First-principles data

| compound | space group | case | functional | remark | result | experiment |
|---|---|---|---|---|---|---|
| Al₂Ga₃P₃Sb₂ | Imm2, orthorhombic | ε_biax = -3% in the (001) plane | DFT (r2SCAN) | without LO-TO splitting | top zone-centre optical mode 432 1/cm | - |
| ZnIrLaCa | Amm2, orthorhombic | - | hybrid DFT (HSE06) | - | bulk modulus B 57 GPa | - |
| ZnRhPtSc | I4̄m2, tetragonal | - | hybrid DFT (HSE06) | without LO-TO splitting | top zone-centre optical mode 259 1/cm | - |
| AuCs₅O₂Se | P4/mmm, tetragonal | - | OFR2 | - | effective mass of electrons 0.99 m0 | - |
| Ga₂ZnCuSr | I4̄m2, tetragonal | - | PET-OMAD-S (machine-learned potential) | - | atomic volume 19.0 Å³/atom | - |
| Ru₂MoHf₃ | P4/mmm, tetragonal | - | LAK | - | average DOS within approximately ±0.2 eV of the Fermi level 0.635 states/eV per atom | - |
| BiVSr₃O₈ | R3m, rhombohedral | - | SevenNet-0 (machine-learned potential) | - | frequency of the lowest Γ-point optical mode (negative values denote imaginary frequencies) -149.3 1/cm | - |
| Sn₂SrBaSe₄ | P2/m, monoclinic | - | DD-r²SCANH | - | theoretical minimum direct band gap 1.825 eV | - |
| BeTe | F4̄3m, cubic | -2.25% strain applied along the [110] axis | hybrid DFT (HSE06) | without LO-TO splitting | top zone-centre optical mode 490 1/cm | BeTe (F-43m): highest zone-centre phonon = 461 cm⁻¹ (film, Raman scattering) |
| TaNbPt4Al6 | I4/mmm | - | rev-vdW-DF2 | - | atomic volume 15.4 Å³/atom | - |
| Pd₃Sr₂Ge | R3̄m, rhombohedral | - | HSEsol | - | bulk modulus B 88 GPa | - |
| PtCo | Pmma, orthorhombic | - | HSEsol | not the ground state | theoretical band gap 0.00 eV | PtCo (P4/mmm): band gap = 0 eV (metallic, no gap) |
| TiSi2-type Al₂Ru | - | ε_biax = +0.5% in the (100) plane | HSEsol | - | theoretical minimum direct band gap 1.754 eV; total energy per atom referenced to zero strain 0.837 meV/atom; ⟨σ∥⟩ (tension positive) 2.175 GPa | - |
| TaLu₂KO₆ | C2/m, monoclinic | - | DFT (PBEsol) | - | E_f -3.10 eV atom⁻¹ | - |
| GaIn₂Cd₃P₃Se₃ | Cm, monoclinic | ε_biax = +1.6% in the (010) plane | DFT (PBEsol) | without LO-TO splitting | top zone-centre optical mode 337 1/cm | - |
| Ga₂Te₅ | I4/m, tetragonal | - | DFT (r2SCAN) | without LO-TO splitting | top zone-centre optical mode 233 1/cm | - |
| Al₄CdAs₄Se | R3m, rhombohedral | - | PET-OMat-S (machine-learned potential) | - | shear modulus (VRH average) 34.04 GPa; Hill-averaged Young's modulus 86.29 GPa; elastic stiffness constant C11 112.4 GPa; elastic stiffness constant C12 38.01 GPa; elastic stiffness constant C13 32.15 GPa; elastic stiffness constant C33 127.5 GPa | - |
| Ba₂NaO₆I | Fm3̄m, cubic | - | hybrid DFT (HSE06) | - | theoretical minimum direct band gap 4.559 eV | - |
| Sn₂Mg₂Se₃Te | Cm, monoclinic | - | DFT (r2SCAN) | - | frequency of the lowest Γ-point optical mode (negative values denote imaginary frequencies) 38.17 1/cm | - |
| Y2H2SeS3 | Pm | - | r²SCAN+D3(BJ) | - | frequency of the lowest Γ-point optical mode (negative values denote imaginary frequencies) 63.35 1/cm | - |
| AlSc₄N₅ | Immm, orthorhombic | - | hybrid DFT (HSE06) | - | theoretical minimum direct band gap 1.827 eV | - |
| Rh2B3 | P63/mmc | - | PET-OMat-S (machine-learned potential) | - | frequency of the lowest Γ-point optical mode (negative values denote imaginary frequencies) 87.66 1/cm | - |
| La₂AgC₃O₉F | P6̄m2, hexagonal | - | r²SCAN+D3(BJ) | - | atomic volume 12.3 Å³/atom | - |
| Ag2LaAs2 | P-3m1 | - | DFT (PBEsol) | - | bulk modulus B 81 GPa | - |